First-principles data

1. ordered Sb₂Se₀.₅Te₂.₅ (P1, triclinic), +2% biaxial strain parallel to (100): r²SCAN+D3(BJ) mean atomic volume 33 Å3/atom
2. silicon carbide (P6̄m2, hexagonal): PBEsol mean atomic volume 9 Å3/atom [experiment: SiC (R3m): volume = 10.34 Å³/atom (diffraction)]
3. ordered Al₀.₅Sc₀.₂₅In₀.₂₅N (P2/m, monoclinic), uniaxial strain ε = +2.4% along [001]: r2SCAN maximum distance from Al to its first-shell neighbors 2.123 Å, mean ε_trans -0.483 %
4. RuPtCu₂Al₈ (C222, orthorhombic): PBEsol mean atomic volume 15 Å3/atom
5. Y₂GeSiO₇ (Cm, monoclinic), uniaxial strain ε = -1.5% along [001]: LDA CBM effective mass 0.48 m_0
6. Nb₂CN (Imma, orthorhombic): vdW-DF-cx (remark: doubtful: it includes the strain energy of another functional's geometry) energy relative to the R3̄m ordering 14.95 meV/atom
7. Ga₃NPSb (P3m1, trigonal): PBEsol mean atomic volume 20 Å3/atom
8. NiCu9Al2 (P-3m1), at 2.5 GPa: LDA density of states within about 0.4 eV of the Fermi energy 0.367 states/eV per atom
9. ordered Cd₀.₅Zn₀.₅O (P3m1, trigonal): PBEsol (remark: doubtful: it includes the strain energy of another functional's geometry) relative total energy (Pmc21 phase taken as zero) 36.23 meV/atom
10. RuAl₂ (I4/mmm, tetragonal): MACE-MPA-0 (machine-learned potential) GH 113.5 GPa, Young's modulus (Voigt–Reuss–Hill average) 280.1 GPa, C11 273.3 GPa, C12 127.4 GPa, C13 113.2 GPa, C33 322.1 GPa
11. ZnS (P63mc), -0.8% biaxial strain in the (0001) plane: r2SCAN out-of-plane strain normal to (0001) 0.486 %
12. Co₄GePt (P6̄m2, hexagonal): PBE ρ 11.16 g/cm^3, nearest-neighbor distance averaged over all atoms 2.416 Å, a 4.125 Å, lattice constant c 5.086 Å, average Pt-site bond length (11 nearest neighbors) 2.577 Å
13. gallium nitride: PET-OMat-S+D3(BJ) (machine-learned potential) (remark: without LO-TO splitting) maximum zone-center phonon frequency (no LO-TO splitting) 684 cm⁻¹ [experiment: highest zone-centre phonon = 692 cm⁻¹ (300 K, inelastic x-ray scattering)]
14. SnReS₄ (P6̄m2, hexagonal), uniaxial strain ε = -1.5% along [11̄00]: PBE+D3(BJ) density of states within about 0.2 eV of the Fermi energy 0.376 states/eV per atom, ΔE vs. the undeformed cell 1.075 meV/atom, axial stress under uniaxial loading (tensile positive) -1.458 GPa
15. indium(III) telluride, free-standing 2D crystal: PBEsol density of states within about 0.2 eV of the Fermi energy 0.394 states/eV per atom
16. anti-CdCl2-type cesium oxide (R3̄m, rhombohedral): PET-MAD-S 1.6 (machine-learned potential) (remark: doubtful: it relaxed to a cell whose proportions differ from the given one's by over 8%) mean atomic volume 33 Å3/atom [experiment: volume = 33.10 Å³/atom (diffraction)]